Calculated properties

indium vanadium carbide InVC2 in No. 156 / r2SCAN (remark: doubtful) / near-Fermi-level density of states (DOS, window half-width ≈ 0.2 eV): 0.292 states/eV per atom
MgGa2O4 in I4/mmm / PBEsol (remark: doubtful) / near-Fermi-level density of states (DOS, window half-width ≈ 0.2 eV): 0.224 states/eV per atom
L12 La3In / r2SCAN / near-Fermi-level density of states (DOS, window half-width ≈ 0.2 eV): 1.382 states/eV per atom
CsCl-type ruthenium monoaluminide, using the RuGa cell parameters / r2SCAN / near-Fermi-level density of states (DOS, window half-width ≈ 0.2 eV): 0.780 states/eV per atom / mean Fermi velocity ⟨vF⟩: 5.702 10⁵ m/s / polycrystalline shear modulus in the Voigt-Reuss-Hill approximation: 112.1 GPa / Hill-averaged Young's modulus: 284.8 GPa / stiffness matrix element C11: 328.0 GPa / stiffness matrix element C12: 145.9 GPa; vs lab value: unstrained RuAl (Pm-3m): shear modulus = 106 GPa (polycrystal, experimental column of Table 8), Young's modulus = 267 GPa
GeInSbTe4 in No. 119, using the GeBiSbTe4 cell parameters / PBE (remark: doubtful) / near-Fermi-level density of states (DOS, window half-width ≈ 0.2 eV): 0.342 states/eV per atom
In2NP in No. 156, using the In2NAs cell parameters / LDA / near-Fermi-level density of states (DOS, window half-width ≈ 0.2 eV): 0.146 states/eV per atom
strontium titanium silicide SrTiSi2 in No. 26 / PW91 / near-Fermi-level density of states (DOS, window half-width ≈ 0.2 eV): 0.849 states/eV per atom
TiTaSiGe in No. 47, (001)-plane biaxial strain: -1% / PBE / near-Fermi-level density of states (DOS, window half-width ≈ 0.2 eV): 0.490 states/eV per atom / energy difference ΔE with respect to the unstrained lattice: 1.914 meV per atom / ⟨σ∥⟩ (tension positive): -1.846 GPa